Formula, Space group, Theory, Cell volume per atom [Å^3/atom], measured
TiMo, Fd-3m, DFT-r2SCAN, 16.0, -
α-TiNBr, Pmmn, DFT-r2SCAN, 19.0, volume 18.26 Å³/atom (diffraction)